At the r²SCAN+rVV10 level, C12H13N3O3 [P-1, No. 2] shows a volume of 9 Å³/atom.

At the r²SCAN level, NaBiSi2O6 [C2/c] shows a volume of 13 Å³/atom.

At the r²SCAN+U level, copper niobate [P-1, No. 2] shows a volume of 12 Å³/atom. Experiment gives CuNb2O6 (Pbcn) a volume of 11.26 Å³/atom (diffraction).

According to r²SCAN+rVV10, C12H16Br2CuN8 [C2/c, No. 15] has a volume of 10 Å³/atom.